Task: estimate the LDA+SOC result for FrKBr2 (R-3m).
Answer: volume 38.7 Å³ per atom

Q: What does GGA-PBEsol give for Al3InSb4 (I-42m, no. 121) (+1% (100) biaxial strain) (remark: doubtful)?
A: The static dielectric constant is 14.8.

Task: estimate the WC result for Ba4PTe2I (I4/mmm).
Answer: calculated band gap 0.78 eV

When Cu3VTe4 (P-43m) is measured, a = 5.859 Å (powder).
Q: What does r²SCAN give for sulvanite-type Cu3VTe4 (P-43m)?
A: The density is 6.064 g/cm³, the mean distance to the nearest neighbour is 2.559 Å, the lattice constant a is 5.905 Å and the mean distance from the Cu site to its 4 nearest neighbours is 2.558 Å.

Task: estimate the HSE result for GaN2Sc (R-3m, no. 166) (+1.6% strain applied along the [11-20] axis).
Answer: calculated band gap 2.61 eV

Q: What does r²SCAN give for LiCu2Si (Fm-3m)?
A: The calculated band gap is 0.00 eV.

Task: estimate the r²SCAN+rVV10 result for SSnTe7Zr3 (P3m1, no. 156).
Answer: lowest optical phonon at the zone centre (negative if imaginary) 13.91 cm⁻¹

Q: What does GGA-PBEsol give for Ge2HfTa2Ti (P4mm, no. 99)?
A: The volume is 17.3 Å³ per atom.

Task: estimate the HSE result for Ba2Cl2MgS2 (I4/mmm, no. 139).
Answer: calculated band gap 3.57 eV

Task: estimate the GGA-PBEsol result for CsKSeS (P3m1).
Answer: lowest optical phonon at the zone centre (negative if imaginary) 68.52 cm⁻¹, mean electronic relative permittivity 3.518 and long-wavelength refractive index (mean over directions) 1.876

Task: estimate the MS0 result for RhPtZnSn (Pmmm).
Answer: formation energy -0.48 eV per atom

Task: estimate the GGA-PBEsol result for SiV5 (Cmmm, no. 65).
Answer: volume 12.8 Å³ per atom

Q: What does PET-OMat-S (machine-learned potential) give for BaCaS2 (R-3m, no. 166)?
A: The mean lattice thermal conductivity at 300 K is 3.594 W/(m K), the lattice thermal conductivity across the c axis at 300 K is 3.686 W/(m K), the lattice thermal conductivity along the c axis at 300 K is 3.409 W/(m K) and the mean lattice thermal conductivity at 300 K with a single isotope of each element is 3.628 W/(m K).

Task: estimate the HSE06+BSE result for Br6CaLaNa (P3, no. 143) (-2.25% equibiaxial strain in (11-20), other strain components zero) (remark: doubtful).
Answer: binding energy of the lowest direct exciton 0.855 eV, energy of the lowest bright exciton 4.144 eV and refractive index at 589 nm with excitons 2.179

Q: What does DD-r²SCANH give for GaHfIrMg (F-43m, no. 216)?
A: The calculated smallest direct gap is 1.710 eV.

Task: estimate the GGA-PBEsol result for Cu2FeGa4 (I4/mmm, no. 139).
Answer: elastic constant C33 189.6 GPa, elastic constant C44 71.94 GPa, Poisson's ratio (Hill average) 0.303, longitudinal speed of sound in a polycrystal 5.080 km/s, transverse speed of sound in a polycrystal 2.702 km/s and elastic Debye temperature 375.4 K